First-principles data

tetragonal B7N4P3 (#119), pressurized to 1.5 GPa | PET-OMAD-S (machine-learned potential) | volume: 8.0 Å³ per atom
monoclinic CdSnO3 (#11), ε_[010] = -2.25%, uniaxial | DFT (PBEsol) | volume: 14.8 Å³ per atom
HfO (P-62m) | DFT (PBEsol) | volume: 12.3 Å³ per atom
orthorhombic AuSn2 (#58), +3% biaxial strain parallel to (010) | r2SCAN meta-GGA | volume: 25.9 Å³ per atom [measured: unstrained AuSn2 (Pbca): volume = 23.88 Å³/atom (diffraction)]
orthorhombic RbKBr2F2 (#63), -1.5% biaxial strain parallel to (100) | r2SCAN meta-GGA | volume: 24.9 Å³ per atom
monoclinic Ag2B2Te3Se (#5) | DFT-LDA | volume: 21.8 Å³ per atom
triclinic YSc5WO12 (#1) | r²SCAN+rVV10 | volume: 11.6 Å³ per atom
rhombohedral AuIn2Pd2Sb (#166) | r2SCAN meta-GGA | volume: 20.5 Å³ per atom
NaCeS2 (R-3m) | PET-OMat-S (machine-learned potential) | volume: 25.0 Å³ per atom
cubic Ga2O3 (#206), pressurized to 6 GPa | r2SCAN meta-GGA | volume: 9.7 Å³ per atom [measured: Ga2O3 (C2/m) at ambient pressure: volume = 10.44 Å³/atom (273 K, diffraction)]
MoHf2C3 (P3m1) | PET-OMat-S (machine-learned potential) | volume: 14.8 Å³ per atom
orthorhombic Ca2CdAsSb (#36) | r2SCAN meta-GGA | volume: 28.0 Å³ per atom